First-principles data

| Compound | Symmetry | System | Functional | Remark | Result | experiment |
|---|---|---|---|---|---|---|
| rock-salt BrRb | - | +2% biaxial strain in the (001) plane, other dimensions held | SevenNet-l3i5 (machine-learned potential) | - | strain energy 3.017 meV atom⁻¹; avg. in-plane stress (+ = tension) 0.519 GPa | - |
| LiCoOSe | R3m | at 3 GPa | DFT (r2SCAN) | doubtful | directional harmonic mean hole mass ⟨1/m_h*⟩⁻¹ 3.314 m0 | - |
| GePt2 | P6_3/mmc | - | DFT (LDA) | - | D(E) averaged from about 0.2 eV below to about 0.2 eV above E_F 0.537 states/eV per atom | - |
| CuO4Rh2 | Fd-3m | +0.5% biaxial strain in the (001) plane | DFT-PBEsol | - | cell volume per atom 11 A^3/atom | unstrained CuO4Rh2 (I41/amd): volume = 10.76 Å³/atom (295 K, diffraction) |
| WSeS | - | sheet, +0.75% uniaxial strain along a shortest lattice vector | DFT-PBE | - | directional harmonic mean hole mass ⟨1/m_h*⟩⁻¹ 0.436 m0; strain energy 0.618 meV atom⁻¹; σ_2D (uniaxial, tensile positive) 0.924 N/m | - |
| ordered NaTa0.5Nb0.5N2 | C2/m | - | PET-OMat-S (machine-learned potential) | - | lowest optical phonon frequency at Γ (imaginary shown as negative) -192.8 cm⁻¹ | - |
| t-O2Zr | - | - | HSE06@PBE | - | calculated VBM–CBM gap 6.1 eV | band gap = 5.8 eV (tetragonal) |
| N3Sc2Y | P-3m1 | +1% biaxial strain in the (10-10) plane | CHGNet 0.3.0 (machine-learned potential) | - | cell volume per atom 13 A^3/atom | - |
| Co3NV | Pm-3m | +1% biaxial strain in the (001) plane | DFT-PBE | - | calculated VBM–CBM gap 0.0 eV | - |
| δ2-MoN | - | +1.2% uniaxial strain along [0001] | DFT (LDA) | - | D(E) averaged from about 0.2 eV below to about 0.2 eV above E_F 0.466 states/eV per atom; average Fermi velocity 7.017 10⁵ m/s; strain energy 2.950 meV atom⁻¹; stress along the uniaxial loading direction (positive for tension) 7.952 GPa | - |
| AgCuO | F-43m | - | SevenNet-0 (machine-learned potential) | without LO-TO splitting | highest-frequency Γ mode without LO–TO splitting 163 cm⁻¹ | - |
| CeMgPd | P-62m | - | DFT-PBEsol | - | magnetic moment 0.3 Bohr magnetons per atom | - |
| AsNb | P6_3/mmc | - | PET-MAD-S 1.6 (machine-learned potential) | - | bulk modulus B_0 154 GPa | AsNb (tetragonal, I41md): bulk modulus = 180 GPa (high-pressure XRD) |
| C7NbSi6 | R3m | - | CHGNet 0.3.0 (machine-learned potential) | - | cell volume per atom 11 A^3/atom | - |
| AlAsGa5Sb5 | Pmm2 | - | PET-OMat-S (machine-learned potential) | - | cell volume per atom 29 A^3/atom | - |
| CdCu | P4mm | - | vdW-DF2 | - | cell volume per atom 18 A^3/atom | - |